[r2SCAN+rVV10] CePt (Cmcm): V/N = 23.6 Å3/atom; vs experiment: volume = 23.78 Å³/atom (diffraction)
[AM05] fcc iridium: isotropic shear modulus = 250 GPa, aggregate Young's modulus = 618 GPa, polycrystalline Poisson's ratio ν = 0.239, C11 = 658 GPa, C12 = 264 GPa, C13 = 264 GPa; vs experiment: shear modulus = 210 GPa (fcc, 298 K, annealed), Young's modulus = 528 GPa (fcc, 293 K), Poisson's ratio = 0.26, C11 = 580 GPa (single crystal, 300 K), C12 = 242 GPa (fcc, 298 K)
[vdW-DF2] dwornikite (NiSO₄·H₂O): bulk modulus B0 = 62 GPa; vs experiment: bulk modulus = 60 GPa (monoclinic kieserite type (alpha), high-pressure crystallography)
[PBEsol] ZnWO₄ (zinc tungsten oxide) (No. 13): maximum phonon frequency at Γ with the non-analytical term correction = 880 cm-1
[optB86b-vdW] Ti₃SiC₂ (titanium carbosilicide) (No. 194): bulk modulus B0 = 191 GPa; vs experiment: bulk modulus = 206 GPa (diamond-anvil cell XRD)
[HSE06] spinel CdCr2Se4 (Fd-3m): theoretical bandgap = 1.27 eV; vs experiment: band gap = 1.3 eV (300 K)
[revPBE+D3] cubic potassium trifluoromanganate: bulk modulus B0 = 56 GPa; vs experiment: bulk modulus = 64.9 GPa (adiabatic)
[PBEsol] Heusler Pd₂HfAl (No. 225): V/N = 16.0 Å3/atom
[B3LYP] LiCaAlF₆ (lithium calcium hexafluoroaluminate) (No. 163): theoretical minimum direct band gap = 10.27 eV; vs experiment: optical gap = 11.07 eV (VUV absorption edge at 112 nm)
[r2SCAN with independent particles and G0W0's gap, at 589 nm] rock-salt MgS (Fm-3m), on the r2SCAN structure: refraction index = 2.21, birefringence Δn = 0.000; vs experiment: refractive index = 2.271 (at 589 nm, 298 K)
[PBEsol-1/2] cesium yttrium zinc selenide (CsYZnSe₃) (No. 63), on the r2SCAN+rVV10 structure: theoretical minimum direct band gap = 3.51 eV; vs experiment: band gap = 2.29 eV (orthorhombic, single crystal, (001) face)
[r2SCAN] LBO (LBO): V/N = 8.9 Å3/atom; vs experiment: volume = 9.09 Å³/atom (98 K, diffraction)
[r2SCAN0] spinel-type potassium mercuricyanide: isotropic shear modulus = 3.06 GPa, aggregate Young's modulus = 8.67 GPa, polycrystalline Poisson's ratio ν = 0.417, C11 = 23.0 GPa, C12 = 14.6 GPa, C13 = 14.6 GPa
[PBE] galena (PbS) (Fm-3m): maximum phonon frequency at Γ with the non-analytical term correction = 204 cm-1, LO phonon frequency at Γ = 204 cm-1; vs experiment: zone-centre LO phonon = 212 cm⁻¹ (NaCl type, 300 K)
[rVV10] TlGaTe2 (I4/mcm): V/N = 32.3 Å3/atom; vs experiment: volume = 30.48 Å³/atom (diffraction)
[vdW-DF2] monoclinic chromic chloride: V/N = 24.2 Å3/atom; vs experiment: CrCl3 (P3212): volume = 22.60 Å³/atom (diffraction)
[vdW-DF-cx] FeSi-type chromium monosilicide: V/N = 11.9 Å3/atom; vs experiment: volume = 12.33 Å³/atom (diffraction)
[HSE06 with spin-orbit coupling] CaSiN2 (Pbca), on the r2SCAN structure: theoretical bandgap = 4.75 eV; vs experiment: optical gap = 4.16 eV (orthorhombic, powder, diffuse reflection spectrum)
[MACE-MPA-0 (a learned potential that was trained on PBE), at its own relaxed structure and not DFT's] K₂O₂ (dipotassium peroxide) (No. 64): V/N = 19.9 Å3/atom; vs experiment: volume = 19.10 Å³/atom (diffraction)
[PBE0] FeB-type manganese monoboride (No. 62): V/N = 9.2 Å3/atom; vs experiment: volume = 8.59 Å³/atom (300 K, diffraction)
[revPBE+D3] inverse spinel diiron nickel tetraoxide (No. 74) (remark: D3 may have made this false; in the model cell's axes, which needn't be the real crystal's): C11 = 266 GPa, C12 = 126 GPa, C13 = 140 GPa, C33 = 248 GPa, C44 = 64.5 GPa, C66 = 50.2 GPa
[r2SCAN] Sr₂CuO₂Cl₂ (SCOC) (No. 139): formation energy = -2.38 eV atom⁻¹
[r2SCAN] orthorhombic indium orthovanadate: formation energy = -2.29 eV atom⁻¹
[r2SCAN+D3] iridium germanide (IrGe) (No. 62): lattice parameter a = 5.563 Å, unit cell dimension b = 3.535 Å, lattice parameter c = 6.267 Å; vs experiment: a = 5.6, b = 3.494, c = 6.287 Å (295 K, powder X-ray diffraction, on the paper's own axes)
[r2SCAN+rVV10] type-I clathrate Ba₄Cu₃Ge₂₀: formation energy = -0.34 eV atom⁻¹
[PBE+D3] antiferroelectric orthorhombic lead hafnium oxide (remark: of the electrons alone, at long wavelengths): refraction index = 2.47, birefringence Δn = 0.0451
[r2SCAN+D4] KPb₂Cl₅ (potassium lead chloride) (No. 14) (remark: it relaxed far from the starting structure): isotropic shear modulus = 12.8 GPa, aggregate Young's modulus = 33.1 GPa, polycrystalline Poisson's ratio ν = 0.293, C11 = 46.5 GPa, C12 = 20.3 GPa, C13 = 21.9 GPa; vs experiment: shear modulus = 11 GPa (G44, approximate), Young's modulus = 29.9 GPa (E1, approximate)
[RPBE] ilmenite sodium metabismuthate: V/N = 15.8 Å3/atom; vs experiment: volume = 14.31 Å³/atom (diffraction)
[r2SCANh] copper oxide (Cu₄O₃) (No. 141), on the r2SCAN structure: theoretical minimum direct band gap = 1.83 eV; vs experiment: Cu4O3 (paramelaconite, I41/amd): smallest direct gap = 1.37 eV (film, 300 K, UV-Vis-NIR transmission and reflectance)
[r2SCAN+rVV10] monoclinic europium orthophosphate: spin magnetic moment of Eu = 5.99 Bohr magnetons
[r2SCAN+D4] monoclinic CuF2 (P21/c): spin magnetic moment of Cu = 0.74 Bohr magnetons; vs experiment: ordered moment = 0.75 μB (for Cu, at 1.9 K, by neutron diffraction, on a powder)
[r2SCAN0] barium bismuth indium sulfide (Ba₂BiInS₅) (No. 36): formation energy = -1.55 eV atom⁻¹